Calculated properties

At the r2SCAN+rVV10 level, HfTaB4 (P6/mmm) shows an average volume per atom of 9.4 Å^3/atom.
According to r2SCAN, InGaS2 (P6_3mc, no. 186) has an average volume per atom of 24.9 Å^3/atom.
According to r2SCAN, K3Pd4Ag11 (P6/mmm, no. 191) has an average volume per atom of 20.9 Å^3/atom.
According to r2SCAN+rVV10, CaCuSbH (P4/nmm, no. 129) has an average volume per atom of 18.0 Å^3/atom.
At the r2SCAN+rVV10 level, SrMg5Sb2As2 (P-3m1, no. 164) shows an average volume per atom of 25.3 Å^3/atom.
According to HSE06, K2(ClF4)(HF2) (P21/c) has an average volume per atom of 16.7 Å^3/atom.
According to r2SCAN, CsBF4 (I4/mcm) has an average volume per atom of 18.0 Å^3/atom. In the lab, CsBF4 (Pnma) shows a volume of 18.14 Å³/atom (diffraction).
At the r2SCAN+rVV10 level, LiInSn2Se4 (C2/m, no. 12) shows an average volume per atom of 24.6 Å^3/atom.
According to r2SCAN, Li2GeMoO6 (R3, no. 146) has an average volume per atom of 10.2 Å^3/atom.
According to HSE06+D3, CdHfCl6 (P-31c, no. 163) has an average volume per atom of 26.2 Å^3/atom.
At the PBEsol level, LiCu2Zn (Fm-3m, no. 225) shows an average volume per atom of 12.0 Å^3/atom.
According to r2SCAN, Y4NiCu3Si4 (P-6m2, no. 187) has an average volume per atom of 18.5 Å^3/atom.